Simulation summary

formula	symmetry	theory	remark	formation energy from the elements [eV/atom]	measured
rhombohedral Pb4SiGe3	R3m, no. 160	r2SCAN+rVV10+SOC	doubtful: it includes the strain energy of another functional's geometry	0.33	-
orthorhombic Ti3Fe6In2Ga	Immm, no. 71	r²SCAN	doubtful	-0.08	-
Pt2Co5NiGe4	Fmm2	LDA	doubtful: it includes the strain energy of another functional's geometry	-0.21	-
Cu2In3	P-3m1	r²SCAN	-	0.02	-
rhombohedral CaAgTeCl	R-3m, no. 166	TM	doubtful: it includes the strain energy of another functional's geometry	-1.35	-
tetragonal TaNi	P4/mmm, no. 123	RPA@r2SCAN	-	-0.13	-
hexagonal MgAgZn	P-6m2, no. 187	vdW-DF3-opt2	-	-0.15	-
monoclinic V4CN	C2/m, no. 12	r²SCAN	-	-0.83	-
orthorhombic Cu2MgGeS2Te2	Fmm2, no. 42	r²SCAN	-	-0.49	-
rhombohedral Bi3SbSe6	R3m, no. 160	r2SCAN+D3(BJ)	-	-0.39	-
SrPbO3	C2/m	r2SCAN+rVV10	-	-1.91	SrPbO3 (Pnma): formation enthalpy = -949.4 kJ/mol (powder, 298.15 K, isoperibol solution calorimetry in 6M HCl)
tetragonal BaCaW2O8	I-4m2, no. 119	r2SCAN+rVV10	-	-2.79	-
rhombohedral K2CaPbBr6	R3, no. 146	PET-OMAD-S (machine-learned potential)	-	-1.70	-
tetragonal CuHg2GaS4	I-4, no. 82	PET-OMAD-S (machine-learned potential)	-	-0.40	-
cubic Nb6RuIr	Pm-3, no. 200	OFR2	-	-0.34	-
orthorhombic NbNi2	Cmcm, no. 63	MACE-MPA-0 (machine-learned potential)	-	-0.26	-